Simulation summary

compound	space group	experiment	theory	remark	atomic volume [Å^3/atom]
MgLa6In	No. 8	-	PET-OMAD-S (machine-learned potential)	-	30.9
Na6BiSbO8	No. 3	-	MACE-MPA-0 (machine-learned potential)	-	13.2
LaAu	No. 63	-	PET-OMAD-S (machine-learned potential)	doubtful: it relaxed to a cell whose proportions differ from the given one's by over 8%	26.6
Ca2ZrTiO6	No. 87	-	PBE	-	12.4
zinc-blende indium monophosphide	-	volume 25.41 Å³/atom (diffraction)	PET-MAD-S 1.6+D3(BJ) (machine-learned potential)	-	25.4
Li2FCl	No. 156	-	PBE	-	15.5
K6BiSbS8	No. 8	-	PET-OMat-S+D3(BJ) (machine-learned potential)	-	28.3
NaLiNb2O6	No. 146	-	r2SCAN	-	12.0
GaAlAsSb	No. 156	-	LDA	-	25.0
3R-MoSSe	R3m	-	PET-OMAD-S+D3(BJ) (machine-learned potential)	-	17.3
In2Ga2PAs2Sb	No. 6	-	PBEsol	-	26.1
TiGeSi	No. 15	-	SevenNet-0 (machine-learned potential)	-	15.2
Hf2ZrTiN4	No. 12	-	r2SCAN	-	11.3
alpha-quartz silicon(IV) oxide	-	volume 12.58 Å³/atom (298 K, diffraction)	PBEsol	-	12.8
B20 CoSi	P213	-	r2SCAN	-	10.5
Sc2BC2	I4/mmm	-	PBE	-	11.8
YAlN2	No. 123	-	PET-OMat-S+D3(BJ) (machine-learned potential)	-	11.9
InB2AlP4	No. 38	-	PBEsol	-	16.6
La2ScInO6	No. 14	-	MACE-MPA-0+D3(BJ) (machine-learned potential)	-	13.7
Hf2CSi	No. 44	-	SevenNet-0 (machine-learned potential)	-	14.7
InGa2N3	No. 36	-	PBEsol	-	12.6
AlBAsSb	R3m	-	SevenNet-0 (machine-learned potential)	doubtful: it relaxed to a cell whose proportions differ from the given one's by over 8%	20.2
Ge3CSi16	P1	-	GFN1-xTB (tight binding)	-	20.9
In3GaP4	P-43m	-	PBEsol	-	23.9
Mg2ZrO4	No. 122	-	PBEsol	-	13.5
NiRu3Si8	No. 221	-	SevenNet-0 (machine-learned potential)	-	14.8
TaNbW2As8	Cm	-	PET-OMAD-S (machine-learned potential)	-	17.2
CsInF3	No. 225	-	LDA	-	19.1
Sr2ZrNbO6	No. 83	-	MACE-MPA-0 (machine-learned potential)	-	14.0
La3AlC	No. 221	-	PBE	-	28.2
InBNSb	P3m1	-	PET-OMAD-S (machine-learned potential)	-	17.0
ZnSiN2	R3m	-	PBE	-	10.8